According to PBEsol+D3, SiGe₃O₈ [Immm] (biaxial ε∥ = -2%, (001) plane) has a volume of 9 Å³ per atom. At the DFT-PBE level, Ga₃SbS₄ [I4/mmm] shows a volume of 20 Å³ per atom. According to MACE-MPA-0 (machine-learned potential), AuCu [P63/mmc] has a volume of 18 Å³ per atom. In experiments on AuCu (P4/mmm), the volume is 14.39 Å³/atom (diffraction). At the PET-MAD-S 1.6 (machine-learned potential) level, Li₂Na₃F₅ [R3̄m] (+1.5% strain applied along the [0001] axis) shows a volume of 11 Å³ per atom. At the PET-OMat-S (machine-learned potential) level, Ta₅Hf₃N₈ [Pmm2] shows a volume of 11 Å³ per atom. At the SevenNet-l3i5 (machine-learned potential) level, BaTiO₃ (barium titanate) [Amm2] shows a volume of 14 Å³ per atom. As measured, BaTiO3 (Amm2) has a volume of 12.87 Å³/atom (diffraction). At the PET-MAD-S 1.6 (machine-learned potential) level, HgSTe₄ [Pmmn] (at 6 GPa) shows a volume of 26 Å³ per atom. At the PET-MAD-S 1.6+D3(BJ) (machine-learned potential) level, Al4P3Sb [R3m] (+2% uniaxial strain along [0001]) shows a volume of 22 Å³ per atom. According to DFT-PBEsol, V₂H (divanadium hydride) [I4₁/amd] has a volume of 9 Å³ per atom. According to DFT-PBEsol, Ge3Si3N8 [Pm] (at 2 GPa) has a volume of 11 Å³ per atom. According to WC, B1 yttrium monosulfide has a volume of 20 Å³ per atom. Measurements on it find a volume of 20.65 Å³/atom (diffraction). According to GFN1-xTB (tight binding), MoWSe₄ [Pmma] (biaxial ε∥ = +1%, (100) plane) has a volume of 20 Å³ per atom.